According to HSE06+D3(BJ), an atomically thin sheet of beta-GaSe (P63/mmc) (2-layer stack) has an IP of 5.9 eV. In the lab, GaSe (P-6m2) shows an ionisation energy of 5.4 eV (ultraviolet photoemission in ultrahigh vacuum). At the r²SCAN level, SnPtTe4 (C2/m) shows a N(E) within ~0.2 eV of EF of 0.380 states/eV per atom. According to PBEsol, the TaC (10-10) surface (P63mc) (11.8 Å thick film) (remark: doubtful) has a N(E) within ~0.2 eV of EF of 0.364 states/eV per atom. At the PBE level, the ZrW2TiC4 (010) surface (C2/m) (7.8 Å thick film) shows a nearest-neighbor distance averaged over all atoms of 2.099 Å, a slab thickness between the outermost nuclei of 6.336 Å and a min. internuclear distance of 1.992 Å.